formula & symmetry & theory & remark & result & expt. \\
\hline
Ac$_{4}$AsTe$_{3}$ & Cmmm, orthorhombic & r2SCAN+rVV10 & - & crystallographic density D$_{x}$ 7.84 g cm⁻³; energy relative to competing phases 1 meV atom⁻¹; cohesive energy per atom 5.05 eV per atom; Fermi-level density of states 0.47 per eV per atom & - \\
Zn$_{8}$Ta$_{15}$MoN$_{32}$ & P1, triclinic & r²SCAN & - & crystallographic density D$_{x}$ 9.40 g cm⁻³; energy relative to competing phases 40 meV atom⁻¹; cohesive energy per atom 6.13 eV per atom & - \\
tetradymite-type Sb$_{2}$Te$_{2}$Se & R$\bar{3}$m, rhombohedral & the study of doping limits (r2SCAN+rVV10, against HSE06's band edges) & - & n-type doping limit below the CBM 0.026 eV; p-type doping limit relative to the valence band maximum -0.55 eV & - \\
YPd$_{5}$Se & P4/mmm, tetragonal & r²SCAN & - & crystallographic density D$_{x}$ 9.58 g cm⁻³; energy relative to competing phases 79 meV atom⁻¹; cohesive energy per atom 4.49 eV per atom; Fermi-level density of states 0.53 per eV per atom & - \\
TiW$_{7}$ & P4/mmm, tetragonal & r²SCAN & - & elongation of the equilibrium morphology 1.01; equilibrium crystal shape (ECS) flatness 1; surface area fraction of the dominant form on the equilibrium crystal shape 35.6 %; Wulff-averaged surface energy 3.53 J m⁻²; E$_{f}$ of a 5 nm nanoparticle 0.371 eV per atom; equilibrium crystal shape (ECS) sphericity Ψ 0.96 & - \\
wolframite-type manganese molybdate & P2/c, monoclinic & r2SCAN+U+rVV10 & - & average volume per atom 11 Å³ per atom & MnMoO4 (C2/m): volume 14.23 Å³/atom (diffraction) \\
Ag$_{2}$CuFeO$_{4}$ & P2/m, monoclinic & r2SCAN+U & - & crystallographic density D$_{x}$ 6.74 g cm⁻³; Fermi-level density of states 0.335 per eV per atom & - \\
HfFe$_{6}$Ge$_{6}$(0001) slab & P6/mmm, hexagonal & RPBE & on (0001), nearest to Fe & dissociative adsorption barrier of gas-phase H$_{2}$ (RPBE) 0.35 eV; RPBE energy of the H$_{2}$ dissociation transition state relative to the gas-phase molecule and clean surface 0.35 eV & - \\
Mg4CdSe5 & I-4 & r2SCAN+rVV10 & - & shear modulus G 17 GPa; elastic modulus 45 GPa & - \\
Y$_{2}$Nb$_{2}$C$_{3}$(101) slab & C2/m, monoclinic & r²SCAN & - & workfunction 3.1 eV & - \\
double perovskite Ba$_{2}$LuSbO$_{6}$(210) slab & - & r²SCAN & - & surface energy per unit area 1.4 J m⁻² & - \\
TaFeSi & Pnma, orthorhombic & r²SCAN & - & crystallographic density D$_{x}$ 10.76 g cm⁻³; energy relative to competing phases -69 meV atom⁻¹; cohesive energy per atom 6.29 eV per atom; Fermi-level density of states 0.57 per eV per atom & - \\